Calculated properties

According to PBEsol, tetragonal Ta2Ir in #139 has a calculated E_gap of 0.00 eV. At the revTPSS level, orthorhombic GeSi9C2 in #25 (uniaxial [100] strain of +0.8%) shows a calculated E_gap of 0.00 eV. At the HSE06 level, cubic Zr3TiO8 in #215 (-0.8% equibiaxial strain in (001)) shows a calculated E_gap of 5.17 eV. According to LDA, orthorhombic GaAl2N3 in #44 (at 6 GPa) has a calculated E_gap of 3.29 eV. When GaAl2N3 (alloy, P63mc) is measured, the band gap is 4.87 eV (film, optical transmittance and reflectance). At the HSE06 level, BeCd3TeSe3 in R3m shows a calculated E_gap of 1.85 eV. At the MS0 level, Cr3Si-type Nb3Pt shows a calculated E_gap of 0.00 eV. When it is measured, the band gap is 0 eV (A15, a metal, no gap). According to HISS, tetragonal HfZr5Rh4Cu2 in #107 (+3% equibiaxial strain in (110)) has a calculated E_gap of 0.00 eV. According to BEEF-vdW, monoclinic MgSiSb2 in #8 has a calculated E_gap of 0.00 eV. At the HSE06 level, tetragonal LaYV2O8 in #119 shows a calculated E_gap of 4.64 eV. At the LDA level, monoclinic BaSr2Zn3O6 in #5 (at 3 GPa) shows a calculated E_gap of 2.31 eV. At the HSE06 level, tetragonal Ga3BN2P2 in #115 shows a calculated E_gap of 1.09 eV. According to HSE06+D3(BJ), TiSnPtS6 in P3m1 (on the lattice of TiSnPtSe6) has a calculated E_gap of 0.99 eV. According to PBEsol+D3(BJ), monoclinic Mg2CdZnSe4 in #8 ((001) biaxial strain, ε∥ = +1.6%, ε⊥ = 0) has a calculated E_gap of 1.36 eV. According to HSE06, tetragonal TiNi2Si2 in #139 (at 10 GPa) has a calculated E_gap of 0.00 eV. At the HSE06 level, tetragonal LaOs2Si2 in #139 (fixed TbOs2Si2 cell) shows a calculated E_gap of 0.00 eV. According to HSEsol, tetragonal PdAu2Zn in #119 has a calculated E_gap of 0.00 eV.